DFT results

According to revTPSS, HfW2Mo3C6 in P3m1 has a density of states within about 0.4 eV of the Fermi level of 0.337 states/eV per atom.
At the r2SCAN level, CaFe₂GeO₆ in No. 5 shows a net moment of 0.0 μB per atom.
At the GW (G₀W₀@PBE) level, O1-NiO2 in P-3m1 (-1.5% biaxial strain in the (0001) plane) shows a calculated smallest direct gap of 1.833 eV.
According to PBE, Tl2Ge2Br3I3 in Pmmm (at 1.5 GPa) has a volume of 35 Å³ per atom.
According to LDA, InAl₂P₂As in No. 156 (shear strain of +1.12% between the [11̄00] and [112̄0] directions) has a hole mass (harmonic mean over directions) of 0.222 m_e, an energy relative to the unstrained cell of 0.385 meV/atom and a shear stress of 0.493 GPa.
According to r2SCAN, the lanthanum platinum antimonide LaPtSb in No. 187 has an elastic constant C13 of 48.42 GPa, an elastic constant C33 of 117.7 GPa, an elastic constant C44 of 35.08 GPa, a Poisson's ratio (Hill average) of 0.355, a longitudinal speed of sound in a polycrystal of 3.725 km/s and a transverse speed of sound in a polycrystal of 1.768 km/s.
At the PET-MAD-S 1.6 (machine-learned potential) level, the iridium bismuth sulfide IrBiS in No. 31 shows a shear modulus (Hill average) of 73.82 GPa, a Young's modulus (Hill average) of 185.8 GPa, a Poisson's ratio (Hill average) of 0.259, a longitudinal speed of sound in a polycrystal of 4.415 km/s, a transverse speed of sound in a polycrystal of 2.519 km/s and an elastic Debye temperature of 304.0 K.
According to PBE, BeIn₂P₂S in No. 187 has an energy of formation of 0.0 eV per atom.
At the LDA level, rock-salt MgO (remark: without LO-TO splitting) shows a top optical phonon of 412 cm⁻¹. In experiments on it, the highest zone-centre phonon is 401 cm⁻¹ (rocksalt, powder, IR absorption).
At the r2SCAN+rVV10 level, ScGaSe₂Te in No. 160 shows a mean electron mass of 0.35 electron masses.
According to PBE, WMoN2 in P-3m1 (-3% uniaxial strain along [1-100]) has a volume of 10 Å³ per atom.
At the r2SCAN level, 2H-WSSe (shear strain of +1.8% between the [0001] and [112̄0] directions) shows a calculated smallest direct gap of 1.841 eV. In the lab, WSSe (alloy, P63/mmc) shows an optical gap of 1.77 eV (1 layer, micro-photoluminescence peak).
At the LDA level, the gallium aluminum phosphide Ga₃Al₂P₅ in No. 160 shows a hole mass (harmonic mean over directions) of 0.253 m_e.
At the PBEsol level, the sodium antimonide NaSb in No. 123 shows a volume of 25 Å³ per atom. When NaSb (P21/c) is measured, the volume is 29.80 Å³/atom (diffraction).
According to PET-OMat-S (machine-learned potential), Fe₃Co₂Ni intermetallic in No. 123 has a bulk modulus of 166 GPa.
At the PBE level, NiTi₂ intermetallic in No. 225 shows an energy of formation of 0.1 eV per atom. When NiTi2 (Fd-3m) is measured, the formation enthalpy is -20 kcal/mol, or -0.289 eV/atom (298 K).